Computed values

SrMg2N2 (P-3m1), (10-12) surface by r2SCAN → surface energy γ 1.05 J m-2
ilmenite-type CuVO3 (R-3), temperature: 900, bands: hse06, doping: 19 by Boltzmann transport with scattering in proportion to the density of states (r2SCAN's bands fitted to HSE06's, with spin-orbit coupling) → n-type Seebeck coefficient S (10¹⁹ cm⁻³, 900 K, DOS-proportional scattering) -628 uV/K, Seebeck coefficient at 900 K and a hole concentration of 10¹⁹ cm⁻³ (scattering rate proportional to the DOS) 683 uV/K
tetragonal ErNi2Si2(104) slab (I4/mmm), spin polarisation off by r2SCAN → surface energy γ 1.77 J m-2
trigonal Au2InGaO4 (P-3m1) by r2SCAN → κ_L along a at 300 K (BTE, r2SCAN) 11.75 W/(m·K), b-axis lattice thermal conductivity at 300 K from the Boltzmann transport equation with r2SCAN 11.75 W/(m·K), lattice thermal conductivity κ_L in the c direction at 300 K from the phonon BTE with the r2SCAN functional 21.22 W/(m·K), phonon mean free path at 50% cumulative lattice thermal conductivity at 300 K (BTE, r2SCAN) 56.8 nm, isotope-pure κ_ph at T = 300 K, averaged over directions (BTE, r2SCAN) 14.95 W/(m·K), four-phonon contribution to the total scattering rate of heat-carrying phonons at 300 K (BTE, r2SCAN) 12.7 %
tetragonal NbW4Si10 (I4/mmm) by r2SCAN → total magnetic moment per atom 0.00 μ_B/atom
Ag2CdSiSeS3 (Cm) by r2SCAN+rVV10 → incompressibility 60 GPa
monoclinic Bi3FeO7 (P21) by r2SCAN+U → average volume per atom 13.9 Å³ per atom
GdTiO3 (Pnma) by r2SCAN+rVV10 → maximum on-site magnetic moment 6.80 Bohr magnetons, volume magnetization μ_0M 1.20 T, energy of the lowest non-ferromagnetic order relative to the ferromagnetic state -35 meV per magnetic atom; vs observed: saturation moment per atom 1.16 μB (at high field, magnetization)
monoclinic LiSnF3 (P21/c) by r2SCAN+rVV10 → ρ 4.38 g cm⁻³, E_compound − E_competing phases 10 meV/atom, cohesive energy per atom 4.29 eV per atom
orthorhombic ordered CdSe0.8S0.2 (Imm2), temperature: 300 by HSE06 → HSE06 BTE lattice thermal conductivity κ_L in the best-conducting direction at 300 K 8.98 W/(m·K), Tr(κ_L)/3 of the isotope-pure crystal at 300 K from the phonon Boltzmann equation with HSE06 8.29 W/(m·K), four-phonon scattering fraction for heat-carrying phonons at 300 K (BTE, HSE06) 33.5 %, phonon MFP at 50% of cumulative κ_L at 300 K from the HSE06 Boltzmann transport equation 271.4 nm, lattice thermal conductivity κ_a at 300 K (Boltzmann transport, HSE06 hybrid functional) 8.38 W/(m·K), b-axis lattice thermal conductivity at 300 K (HSE06, phonon BTE) 7.09 W/(m·K)
tetragonal Tc2Si (I4/mmm) by r2SCAN → total magnetic moment per atom 0.00 μ_B/atom
Y2W2O7 (C2/m) by r2SCAN+U (remark: the magnetic order is undecided) → maximum on-site magnetic moment 1.46 Bohr magnetons, volume magnetization μ_0M 0.00 T, energy of the lowest non-ferromagnetic order relative to the ferromagnetic state -7 meV per magnetic atom
orthorhombic ZrTi2C (Cmmm) by r2SCAN → √⟨v_F²⟩ 3.46 10⁵ m/s, a-axis plasma frequency 3.08 eV, plasma frequency for light polarized along b 4.40 eV, unscreened plasma frequency along c 4.08 eV
Gd2ScNbO7 (Imma) by HSE06 → calculated energy band gap 4.14 eV
tetragonal dihafnium silicide(312) slab (I4/mcm) by r2SCAN+rVV10 → surface energy γ 2.59 J m-2
monoclinic V5C2(15-2) slab (C2/m) by r2SCAN → workfunction 3.45 eV
Cu2AlBSe4 (I-4) by AMSET without the carriers' screening of phonons (r2SCAN's bands fitted to HSE06's, with spin-orbit coupling) → relative contribution of polar optical phonons to hole scattering in the pure crystal at 600 K 96 %, AMSET peak σS² along the most favorable axis divided by σS² along the least favorable axis at equal p-type doping and 600 K 1.2, maximum p-type power factor along the best axis at 600 K from AMSET 19.9 μW/(cm K²), electrical conductivity σ computed with AMSET for 10¹⁹ cm⁻³ hole doping at 600 K 34 S/cm, hole mobility at p = 10¹⁹ cm⁻³ and 600 K (AMSET) 21 cm²/(V s)
SrNb2O6 (Pnma) by r2SCANh → calculated minimum direct band gap 4.29 eV, calculated band gap with SOC 4.28 eV, ρ 5.20 g cm⁻³, E_compound − E_competing phases -31 meV/atom; vs observed: SrNb2O6 (P21/c): band gap 4.18 eV (powder, UV-vis diffuse reflectance absorption edge); SrNb2O6 (monoclinic, P21/c): density 5.11 g/cm³ (298 K)
orthorhombic CeZr2Pb (Cmcm) by r2SCAN (remark: the magnetic order is undecided) → total magnetic moment per atom 0.34 μ_B/atom
orthorhombic tetraarsenic triselenide (Pnma) by HSE06+D3 → highest zone-centre vibrational wavenumber from HSE06, excluding the LO shift 295 cm^-1, HSE06 differential Raman cross section per unit volume of the most intense peak above 50 cm⁻¹ 20468.2 10⁻⁹ per cm and steradian, area of the most intense Raman band as a percentage of the total spectral area (HSE06) 56 %, HSE06 Raman efficiency summed over all non-longitudinal modes above 50 cm⁻¹ 36700.4 10⁻⁹ per cm and steradian, position of the strongest Raman peak (HSE06) 240 cm^-1
cubic sodium selenoantimonate(100) slab by r2SCAN+rVV10 → surface energy γ 0.34 J m-2
η-Zr4Pd2O by r2SCAN, with independent particles → film extinction coefficient at 365 nm 2.50, index of refraction of the film at 365 nm 2.87
tetragonal Ca7Bi3O2(001) slab (I4/mmm) by r2SCAN+rVV10 → surface energy γ 0.55 J m-2
orthorhombic Mg2TiO2(BO3) (Pbam) by Meep, on r2SCAN with the gap of HSE06 → WGP ER (λ = 193 nm) 0.3 dB, TM transmittance of the wire-grid polarizer at 193 nm 94 %